DFT results

Compound; Space group; System; Theory; Remark; Calculated band gap [eV]; lab value
Ag3BeAlSi4O12; Cc, No. 9; -; HSE06; -; 3.50; -
LiTlZn14S16; P3m1, No. 156; -; r2SCANh; -; 1.98; -
CsSc11Te8Se8; R-3m, No. 166; -; r2SCAN+rVV10; -; 0.00; -
kesterite Cu2CdGeS4; I-4, No. 82; -; HSE06; -; 1.67; Cu2CdGeS4 (Pmn21): band gap = 2.04 eV (powder, external quantum efficiency edge)
Ag4O2N2S; Pc, No. 7; no spin; r2SCANh; -; 1.68; -
GeS2; Fdd2, No. 43; -; HSE06; -; 3.54; GeS2 (phase not stated): band gap = 3.4 eV
Zr2Si3; Pmma, No. 51; -; r2SCAN; -; 0.00; -
Tm6RuTe2; P-62m, No. 189; -; r2SCAN; 4f levels left out; 0.00; -
Ba3Ge2Si2Te; I-42m; -; DD-r2SCANH with spin-orbit coupling; -; 1.25; -
K3TbBr6; P21/c; -; HSE06; 4f levels left out; 5.85; -
scheelite-type KTcO4; -; -; r2SCAN+rVV10; -; 3.66; -
MoO3; Ama2, No. 40; -; HSE06; -; 3.55; MoO3 (orthorhombic alpha-MoO3, Pnma): band gap = 3.2 eV
ZrTaVIr3Sn2Bi; Cm, No. 8; -; r2SCAN; -; 0.69; -
MgIn2SiN4; Pmn21; -; an optimally tuned hybrid with spin-orbit coupling; -; 3.02; -
Ba2YO3F; P4/nmm; -; r2SCAN; -; 3.88; -
La3Mg3HfNbO12; Ia-3; -; HSE06; -; 5.37; -